Calculated properties

At the PET-OMat-S (machine-learned potential) level, ordered GeS₀.₅Te₀.₅ in No. 6 (ε_biax = -0.8% in the (001) plane) shows a lowest zone-center optical phonon frequency (negative if imaginary) of 66.59 cm^-1.
According to LDA, GeCrTe₃ in No. 148 (ε_biax = -1% in the (0001) plane) has a magnetization M of 0.60 μ_B/atom. Measurements on unstrained GeCrTe3 (layered van der Waals honeycomb, R-3) find a saturation moment per atom of 0.6 μB (single crystal, 2 K, isothermal magnetization).
According to GFN1-xTB (tight binding), ordered Ga₀.₇₅Al₀.₂₅N in No. 215 (+1% [111] uniaxial strain) has an E_strained − E_unstrained of 0.659 meV per atom and a uniaxial stress (tension positive) of 1.659 GPa.
At the r²SCAN level, Sn₃Ge₄SeTe₆ in No. 8 (ε_biax = -2% in the (001) plane) shows a d_max from Se to its first coordination shell of 3.307 angstrom and an out-of-plane strain normal to (001) of 2.116 %.
At the PBEsol level, YScAlN3 in I4mm (at 3 GPa) shows an atomic volume of 11.5 Å^3/atom.
At the EAM (force field) level, TiW₄ intermetallic in No. 12 (remark: without LO-TO splitting) shows a maximum zone-center phonon frequency (no LO-TO splitting) of 296 cm^-1.
At the PBE level, the platinum zinc antimonide PtZnSb₂ in No. 164 shows a D(EF) of 0.450 states/eV per atom and an average vF of 5.743 10⁵ m/s.
At the PBEsol level, a 2D form of platinum sulfide PtS₂ (lattice fixed to that of PtSe₂) shows an electron affinity χ of 4.83 eV.
At the HSEsol level, Ca2ScNbO6 in P4/mmm shows a computed electronic band gap of 2.49 eV.
According to r²SCAN, ordered Hf₀.₅Zr₀.₅O₂ in No. 115 ([110] axis strained by +1.6%, remaining dimensions unchanged) (remark: doubtful) has a hole effective mass (harmonic mean over directions) of 1.543 m_e.
According to LDA, a sheet of Sb2O2ClBr (+4.8% uniaxial strain in its plane, at right angles to a shortest lattice vector, other dimensions held) has a CBM effective mass of 0.28 m_e.
According to rigid-ion Morse (force field), spinel Sc₂ZnO₄ has an aggregate compressional wave velocity VP of 7.821 km/s, a vt (polycrystal) of 4.154 km/s and a θD from the mean sound velocity of 606.3 K.
At the HSE06@PBE level, BaAl2ZrO6 in P21/m shows a computed electronic band gap of 4.08 eV.
According to WC, Ca2NbSnO6 in I4/m has an atomic volume of 13.0 Å^3/atom.
According to WC, 15R-SiC (-0.5% [0001] uniaxial strain) has a hole effective mass (harmonic mean over directions) of 0.629 m_e. As measured, unstrained SiC (alpha, wurtzite, P63mc) has a hole mass of 1 m_e (300 K).
According to Tersoff (force field), α-quartz SiO₂ (ε_biax = +1.5% in the (11-20) plane) has an E_strained − E_unstrained of 2.248 meV per atom and a mean in-plane stress (negative in compression) of 1.744 GPa.
According to HSE06@PBE, the sodium yttrium tin oxide NaYSn₂O₆ in No. 123 has a computed minimum direct band gap of 4.057 eV.
According to MS2, TaRu in P4/mmm (+3.6% uniaxial strain along [100]) has a density of electronic states g(E) within roughly 0.2 eV on either side of the Fermi level of 1.060 states/eV per atom and an average vF of 4.445 10⁵ m/s.
At the PBEsol level, FeAuGa₂ intermetallic in No. 123 shows a formation energy of -0.11 eV atom⁻¹.
According to r2SCAN+rVV10, MoSTe in No. 156 (ε_biax = -2% in the (0001) plane) (remark: doubtful: so small a gap may close between the k-points) has a computed electronic band gap of 0.04 eV.
According to PET-OMat-S (machine-learned potential), NbMo₂ intermetallic in No. 164 (remark: without LO-TO splitting) has a maximum zone-center phonon frequency (no LO-TO splitting) of 230 cm^-1.
At the PET-OMat-S (machine-learned potential) level, CdO in Fm-3m shows a shear modulus (VRH average) of 42.27 GPa, a Hill-averaged Young's modulus of 113.8 GPa, a c11 of 174.8 GPa, a c12 of 96.50 GPa, a c44 of 44.48 GPa and a Hill-averaged Poisson ratio of 0.345.
At the GW (G0W0@PBE) level, SnHfO4 in Cmmm shows a computed electronic band gap of 3.68 eV.
According to revTPSS, β-brass (CuZn) in Pm-3m has a density of electronic states g(E) within roughly 0.2 eV on either side of the Fermi level of 0.245 states/eV per atom and an average vF of 12.91 10⁵ m/s.